DFT results

Mn2ZnAl (P4/mmm), (110) surface, 3.8 Å film
functional: DFT (PBEsol)
work function: 4.43 eV

Ni3Sn (Pmmn), (100) surface, 4.2 Å film
functional: DFT (PBEsol)
work function: 4.75 eV

TiNiGe2 (Pmn21), (100) surface, 7.7 Å film
functional: DFT-LDA
work function: 4.56 eV

HfSTe, tellurium-site chlorine (ClTe) in a sheet, 1/12 substitution
functional: DFT (PBEsol)
remark: doubtful
work function: 4.76 eV

TiTaAl₄ (No. 38), (010) facet, d_slab = 5.8 Å
functional: DFT (PBEsol)
work function: 4.36 eV

beta-nickel monoaluminide, (110) facet, d_slab = 10.2 Å
functional: DFT (PBEsol)
work function: 4.85 eV
observed: work function = 4.81 eV (CsCl structure (B2), (110) face, photoemission low-energy cutoff)

millerite (nickel(II) sulfide) (No. 160), (112̄0) facet, d_slab = 14.1 Å
functional: DFT (PBEsol)
work function: 5.27 eV

tantalum carbide (TaC), (112̄0)-cut slab, film thickness ~8 Å
functional: PW91
work function: 4.07 eV

TaRhTe4 (Pmn21), sheet, 1 layer
functional: PBE+D3(BJ)
work function: 4.44 eV

TiMoN₂ (No. 164), (101̄0) facet, d_slab = 4.9 Å
functional: AM05
work function: 3.97 eV

palladium diphosphide (PdP₂) (No. 15), (001) facet, d_slab = 9.9 Å
functional: DFT (PBE)
work function: 5.04 eV

NbW₂Mo (No. 44), (010) facet, d_slab = 4.5 Å
functional: rev-vdW-DF2
work function: 4.69 eV

BiVC2 (P3m1), sheet, 2 layers
functional: vdW-DF-cx
remark: doubtful
work function: 4.46 eV

TiGaSb (No. 43), (100) facet, d_slab = 5.3 Å
functional: DFT (PBEsol)
work function: 4.46 eV

ordered Sc₀.₈Al₀.₂N (No. 12), (100) facet, d_slab = 13.5 Å
functional: r2SCAN meta-GGA
work function: 3.25 eV

indium (In) (No. 225), (110) facet, d_slab = 10.1 Å
functional: BLYP
work function: 3.25 eV
observed: In (I4/mmm): work function = 4.12 eV

FeCu₄Al₅ (No. 123), (101) facet, d_slab = 8.6 Å
functional: r2SCAN meta-GGA
remark: doubtful
work function: 4.50 eV

bcc iron (No. 229), (110) facet, d_slab = 4.0 Å
functional: optB88-vdW
work function: 4.76 eV
observed: work function = 5.05 eV (bcc, single crystal, (110) face)

CuSi₂P₃ (No. 156), (112̄0) facet, d_slab = 7.5 Å
functional: DFT (PBE)
work function: 4.86 eV

ZrWC₂ (No. 187), (112̄0) facet, d_slab = 6.2 Å
functional: DFT (PBEsol)
work function: 3.79 eV

MgAg (No. 166), (101̄0) facet, d_slab = 6.0 Å
functional: DFT (PBE)
work function: 3.39 eV

TaWS₂Se₂ (No. 8), 2D slab, thickness 1 layer
functional: r2SCAN meta-GGA
work function: 5.72 eV

PdNi₄ (No. 12), (100) facet, d_slab = 10.8 Å
functional: DFT (PBEsol)
work function: 4.94 eV

indium arsenide (InAs), (110)-cut slab, thickness of about 11 Å, with substitution of the outermost As by N
functional: DFT (PBE)
work function: 4.52 eV